DFT results

Q: What does DFT-r2SCAN give for HfZr2Ir3Sb3 in P3m1, #156?
A: The decomposition energy ΔEd (compound minus competing phases) is 0 meV atom⁻¹.

Q: What does r2SCAN+rVV10 give for KMn2Cd2As3 in R3m, #160?
A: The mass per unit volume is 5.16 g cm⁻³, the decomposition energy ΔEd (compound minus competing phases) is 35 meV atom⁻¹ and the crystal binding energy relative to isolated atoms is 2.87 eV/atom.

Task: estimate the r2SCAN+rVV10 result for Li6Si2O7 in P-421m.
Answer: cell volume per atom 10.3 Å3/atom
As measured, it has a volume of 9.68 Å³/atom (diffraction).

Task: estimate the r2SCAN+rVV10 result for RbLuSe2 in R-3m, #166.
Answer: cell volume per atom 29.1 Å3/atom
Measurements on it find a volume of 29.06 Å³/atom (153 K, diffraction).

Task: estimate the DFT-r2SCAN result for NaYAsBr in P4/mmm, #123.
Answer: cell volume per atom 25.3 Å3/atom

Task: estimate the DFT-r2SCAN result for Ca2Pt3Sn in P6/mmm, #191.
Answer: net spin moment 0.00 μB/atom

Q: What does DFT-PBE give for CsBiF6 in Fm-3m?
A: The cell volume per atom is 32.1 Å3/atom.
In experiments on CsBiF6 (R-3), the volume is 18.78 Å³/atom (diffraction).

Task: estimate the DFT-PBE result for HfGeTe in P4/nmm, #129.
Answer: formation energy -0.66 eV/atom

Task: estimate the r2SCAN+rVV10 result for titanium(III) oxychloride in Pmmn, #59.
Answer: calculated lowest direct bandgap 0.33 eV
As measured, it has a band gap of 2.0 eV (orthorhombic FeOCl type, optical spectroscopy).

Task: estimate the DFT-r2SCAN result for Lu2Hf4O11 in Cm.
Answer: cell volume per atom 11.9 Å3/atom

Task: estimate the DFT-PBE result for CoZn in Pm-3m, #221.
Answer: net spin moment 0.32 μB/atom

Task: estimate the DFT-r2SCAN result for rock-salt manganese(II) oxide.
Answer: cell volume per atom 10.8 Å3/atom
When MnO (Fm-3m) is measured, the volume is 10.98 Å³/atom (diffraction).

Task: estimate the DFT-PBE result for RbNbMo2S3 in P2_1/m, #11.
Answer: formation energy -0.84 eV/atom

Task: estimate the r2SCAN+rVV10 result for PtGeSe in Pca2_1, #29.
Answer: mass per unit volume 10.45 g cm⁻³, decomposition energy ΔEd (compound minus competing phases) -201 meV atom⁻¹ and crystal binding energy relative to isolated atoms 4.92 eV/atom
When it is measured, the density is 10.57 g/cm³ (X-ray density).

Q: What does DFT-r2SCAN give for BaTaO2F3 in P4/nmm, #129?
A: The cell volume per atom is 14.1 Å3/atom.

Q: What does r2SCAN+rVV10 give for MgMn2Ga2Ge in P4/nmm, #129?
A: The formation energy is -0.22 eV/atom.

Q: What does DFT-r2SCAN give for Ag3F8 in P-1, #2?
A: The mass per unit volume is 4.77 g cm⁻³ and the crystal binding energy relative to isolated atoms is 2.63 eV/atom.

Task: estimate the DFT-PBE result for Li2SiSe3 in Cmc2_1, #36.
Answer: cell volume per atom 23.5 Å3/atom

Task: estimate the r2SCAN+rVV10 result for TaZnCN in P6_3mc, #186.
Answer: formation energy -0.38 eV/atom

Q: What does r2SCAN+U give for CrTaF8 in C2/c, #15?
A: The formation energy is -3.23 eV/atom.

Task: estimate the DFT-PBE result for Na3Gd3Mg2S8 in C2, #5.
Answer: decomposition energy ΔEd (compound minus competing phases) 40 meV atom⁻¹

Q: What does r2SCAN+rVV10 give for dibarium silicide in Pnma, #62?
A: The shear modulus is 13 GPa and the elastic modulus is 34 GPa.

Q: What does DFT-PBE give for full-Heusler Ru2TaAl?
A: The formation energy is -0.73 eV/atom.

Q: What does DFT-HSE06 give for LiNbO3-type zinc metagermanate in R3c, #161?
A: The net spin moment is 0.00 μB/atom.